Simulation summary

[r2SCAN] ZrTi₂N₃ [Immm, No. 71]: length of lattice vector a = 3.088 Å, lattice constant b = 4.383 Å, lattice parameter c = 9.275 Å, ρ = 6.059 g cm⁻³, mean NN distance = 2.136 Å, shortest N–neighbor distance in the first coordination shell = 2.108 Å
[SCAN] MgZn3O4 [Pmm2], -0.75% biaxial strain in the (001) plane: conduction-band effective mass = 0.24 m_0
[PBE] TiTaRu₂Si₄ [P2/m, No. 10], lattice parameters set to TiTaNi₂Si₄ values: mean NN distance = 2.486 Å, average nearest-neighbor distance at the 6-coordinate Ru site = 2.490 Å
[optB88-vdW] AlB7N8 [Pmm2]: atomic volume = 10 Å3/atom
[PBE] ordered Sn₀.₁₂₅Si₀.₈₇₅C [R3m, No. 160]: length of lattice vector a = 3.156 Å, lattice parameter c = 62.22 Å, ρ = 3.818 g cm⁻³, mean NN distance = 1.903 Å, shortest Si–neighbor distance in the first coordination shell = 1.854 Å, maximum distance from Si to its first-shell neighbors = 1.927 Å
[PET-MAD-S 1.6+D3(BJ) (machine-learned potential)] ordered Ag₃CrO₄Br₀.₅Cl₀.₅ [P4mm, No. 99], -2% strain applied along the [100] axis: E(ε) − E(0) = 1.117 meV/atom, uniaxial stress σ (positive in tension) = -1.137 GPa
[LDA] AgCu₂Sn [Pm, No. 6], +1.6% strain applied along the [010] axis: DOS within ~0.2 eV of EF = 0.239 states/eV per atom, E(ε) − E(0) = 0.842 meV/atom, uniaxial stress σ (positive in tension) = 1.173 GPa
[PBE] CaCdMg₁₀ [P6/mmm, No. 191]: calculated bandgap energy = 0.0 eV
[GW (G0W0@PBE)] K3Li3PAs [R3m], +1.6% biaxial strain in the (0001) plane: calculated bandgap energy = 1.7 eV
[PET-OMat-S (machine-learned potential)] ordered Si₀.₅Ge₀.₅ [Pmm2, No. 25], +1.6% (001) biaxial strain: wavenumber of the lowest-lying optical phonon at the Brillouin zone centre (negative if imaginary) = 98.60 cm-1
[PBE] Hf₂NbCr₂C₅ [R3m, No. 160], magnetic ordering: ferromagnetic: atomic volume = 11 Å3/atom
[PBEsol] PtCoNi₆ [P4/mmm, No. 123]: DOS within ~0.2 eV of EF = 1.457 states/eV per atom, spin polarization near EF = -71.59 %, largest single-site spin moment (m_max) = 1.770 μB
[PET-MAD-S 1.6 (machine-learned potential)] ordered W₀.₅Mo₀.₅SSe [Pm, No. 6] (remark: doubtful: it includes the strain energy of another functional's geometry): E_f = -0.8 eV per atom
[PET-OMat-S (machine-learned potential)] L21 FeCo₂In, under 6 GPa: atomic volume = 13 Å3/atom [experimental value: FeCo2In (Fm-3m) at ambient pressure: volume = 11.67 Å³/atom (diffraction)]
[PBEsol] CdZnAsI [R3m, No. 160], -3% (0001) biaxial strain: wavenumber of the lowest-lying optical phonon at the Brillouin zone centre (negative if imaginary) = 35.20 cm-1
[PBEsol] Ba₂SrTi₃O₉ [Cmmm, No. 65]: atomic volume = 12 Å3/atom
[r2SCAN] GaAl3N4 [R-3m], +1.5% biaxial strain in the (11-20) plane: calculated minimum vertical band gap = 3.960 eV [experimental value: Al0.75Ga0.25N (alloy, wurtzite, P63mc): band gap = 5.25 eV (film, 300 K, deep-UV photoluminescence)]
[PBEsol] Al₂CS [R3m, No. 160], -1% strain applied along the [1-100] axis: wavenumber of the lowest-lying optical phonon at the Brillouin zone centre (negative if imaginary) = 140.4 cm-1
[r2SCAN] GeSSe, 2D sheet: electron affinity (EA) = 5.8 eV
[PBEsol] GaAl5P3As3 [P3m1]: polycrystalline shear wave velocity = 3.594 km s⁻¹, Debye temperature ΘD from the average sound velocity = 427.6 K
[PBE] diamond (C), +1% (111) biaxial strain, out-of-plane dimension fixed: E(ε) − E(0) = 3.546 meV/atom, average of the two in-plane principal stresses (tension taken as positive) = 12.05 GPa
[PBE] InB3P4 [R3m], at 3 GPa: atomic volume = 14 Å3/atom
[AM05] PbGe [F-43m, No. 216]: atomic volume = 33 Å3/atom
[PET-MAD-S 1.6 (machine-learned potential)] hexagonal Laves phase ZrOs₂, -2.4% (0001) biaxial strain: atomic volume = 16 Å3/atom [experimental value: unstrained ZrOs2 (P63/mmc): volume = 16.57 Å³/atom (diffraction)]